DFT-r2SCAN predicts that KGaTe2 (I4/mcm) (remark: without LO-TO splitting) has a highest phonon wavenumber at q = 0 (without LO–TO splitting) of 227 cm-1.
DFT-r2SCAN gives cubic Sb1 Ta3 (Pm-3m) a free-carrier plasma energy averaged over all directions of 2.344 eV and a direction-averaged resistivity scaling figure of merit (ρ0λ) of 47.74 10⁻¹⁶ Ω m².
DFT-PBEsol gives rhombohedral Pb5 Pt6 Sn1 (R32) (ε_biax = -1.5% in the (0001) plane) a volume of 21.1 Å³ per atom.
DFT-r2SCAN gives rhombohedral Al5 W1 (R32) (uniaxial [1-100] strain of +3.6%) a softest optical mode frequency at q = 0 (negative if unstable) of 149.3 cm-1.
rVV10 predicts that trigonal ordered ZrS0.5SeTe0.5 (P3m1) (constrained to the Ge2SSe2Te lattice) has a density of states within about 0.2 eV of the Fermi energy of 0.309 states/eV per atom.
In experiments on BeO (P63mc) at ambient pressure, the volume is 6.90 Å³/atom (diffraction). DFT-r2SCAN gives cubic BeO (beryllium oxide) (Pm-3n) (under an applied pressure of 15 GPa) a volume of 7.8 Å³ per atom.
optB88-vdW+U gives cubic Gd1 In1 Pd2 (Fm-3m) (ε_biax = +2% in the (001) plane) a net spin moment of 1.81 Bohr magnetons per atom.
DFT-HSE06 predicts that monoclinic Au1 C1 Fe1 Mn1 (P2/m) (remark: doubtful) has a highest phonon frequency at q = 0 for the cell used in the calculation of 551.3 cm-1.
LDA+U predicts that rhombohedral Ag1 Ba2 Cl1 O2 (R-3m) has a theoretical minimum direct band gap of 2.663 eV.
rVV10 predicts that tetragonal Co3 Fe1 S4 (I-42m) (remark: doubtful: the cell and its end members may not have kept one structure) has a mixing energy relative to FeS and CoS in the P4/nmm structure of -20.29 meV/atom.
Measurements on Hf2InC (P63/mmc) find a resistivity of 20 μΩ cm (polycrystal, 295 K). DFT-PBEsol predicts that hafnium indium carbide MAX phase has a room-temperature resistivity of 12.0 μΩ·cm.
DFT-PBEsol gives monoclinic As1 Ga1 Na1 (C2/m) (under an applied pressure of 1.5 GPa) (remark: without LO-TO splitting) a highest phonon wavenumber at q = 0 (without LO–TO splitting) of 266 cm-1.